According to r2SCAN+rVV10, BaBiO3 (Pm-3m) has an atomic volume of 17 Å³ per atom. Measurements on BaBiO3 (C2/m) find a volume of 16.35 Å³/atom (diffraction).

According to r2SCAN meta-GGA, Sc4ZnGa12 (Im-3m) has an atomic volume of 17 Å³ per atom.

According to r2SCAN+U, NiWO4 (P2/c) has an atomic volume of 11 Å³ per atom. Measurements on NiWO4 (P2/c) find a volume of 10.65 Å³/atom (diffraction).

According to r2SCAN meta-GGA, Ti2Zn2In (Cmmm) has an atomic volume of 17 Å³ per atom.

According to r2SCAN meta-GGA, FeZr24W7N48 (Cm) has an atomic volume of 12 Å³ per atom.

At the r2SCAN+rVV10 level, Ag2PbGeSe4 (I222) shows an atomic volume of 25 Å³ per atom.

According to r2SCANh, Cu2HgSiS4 (Pmn21) has an atomic volume of 19 Å³ per atom.

According to r2SCAN meta-GGA, YIn2Te4 (R-3m) has an atomic volume of 37 Å³ per atom.

According to r2SCAN+rVV10, BaSn3S4 (Pm) has an atomic volume of 26 Å³ per atom.

At the r2SCAN meta-GGA level, NaCuZnGa3 (C2/m) shows an atomic volume of 18 Å³ per atom.

According to HSE06+D3, MgBeTe2 (I-42d) has an atomic volume of 26 Å³ per atom.

At the HSEsol level, Cu12TaNb3Te16 (I-43m) shows an atomic volume of 26 Å³ per atom.

According to r2SCAN+U, TlFeO3 (Pnma) has an atomic volume of 11 Å³ per atom. Experimentally, it has a volume of 11.28 Å³/atom (diffraction).

According to r2SCAN+rVV10, Bi3Se4 (R-3m) has an atomic volume of 29 Å³ per atom. Experimentally, it has a volume of 29.67 Å³/atom (diffraction).

According to r2SCAN meta-GGA, CaRh2Si2 (I4/mmm) has an atomic volume of 17 Å³ per atom.

According to r2SCAN+rVV10, MgRuB (P6222) has an atomic volume of 13 Å³ per atom.